[SCAN] InGa₃B₄O₁₂ in R32, No. 155: theoretical band gap = 2.83 eV
[GW (G0W0@PBE)] wurtzite InP in P6₃mc, No. 186: theoretical band gap = 1.27 eV [measured: InP (P63mc): band gap = 1.42 eV (nanostructure, 300 K, photoluminescence)]
[hybrid DFT (HSE06)] ScInGaN₃ in P3m1, No. 156, ε_biax = -0.8% in the (101̄0) plane: theoretical band gap = 2.90 eV
[DFT (r2SCAN)] TiSi₂O₆ in C222, No. 21, ε_biax = +3% in the (001) plane: theoretical band gap = 4.48 eV
[PBEsol0] MgSnN₂ in R3m, No. 160: theoretical band gap = 1.20 eV [measured: MgSnN2 (alloy, Fm-3m): band gap = 2.3 eV]
[SCAN] SnGeSiN4 in P21/m: theoretical band gap = 2.29 eV
[DFT-PBE] GaAlN₂ in P3m1, No. 156, ε_biax = +3.6% in the (0001) plane: theoretical band gap = 1.97 eV
[DFT-PBE] Ba2ZrTiO6 in Fm-3m, +1% uniaxial strain along [001]: theoretical band gap = 2.37 eV [measured: unstrained Ba2ZrTiO6 (alloy, Pm-3m): band gap = 3.3 eV (diffuse reflectance)]
[hybrid DFT (HSE06)] LiBiO3 in R-3c: theoretical band gap = 1.66 eV [measured: LiBiO3 (Pccn): optical gap = 1.8 eV (diffuse reflectance)]
[hybrid DFT (HSE06)] Hf₂ZrTiO₈ in P4̄2m, No. 111, biaxially strained by +1.5% in the (001) plane, cell otherwise fixed: theoretical band gap = 5.12 eV
[r²SCAN+rVV10] Ga₄C in P4̄3m, No. 215: theoretical band gap = 0.00 eV
[HSE06@PBE] W2SeTe3 in P3m1, at 4.5 GPa: theoretical band gap = 0.82 eV